Ag$_{2}$ZnGa$_{2}$ in #36 by r²SCAN -> hyperbolic bandwidth 0.00 eV, interband ε$_{2}$ averaged over 800–2500 nm 60
Rh6IrAl in P4/mmm by r²SCAN -> real part of the dielectric constant at a wavelength of 633 nm -30, imaginary part of the dielectric constant at a wavelength of 633 nm 38
Ca$_{3}$RuO$_{6}$ in #14 by HSE -> minimum electron effective mass m*$_{e}$,min over all directions 1.4 mₑ, electron effective mass along the heaviest direction 7.4 mₑ, electron DOS effective mass 1.3 mₑ, N$_{C}$ (300 K) 3.8e+19 per cm³, effective mass of a hole (m*$_{h}$) 4.0 mₑ, minimum hole effective mass over all directions 2.0 mₑ
KY3F10-type KYb$_{3}$F$_{10}$ by r²SCAN -> atomic volume 13 Å^3/atom [expt.: volume = 13.34 Å³/atom (diffraction)]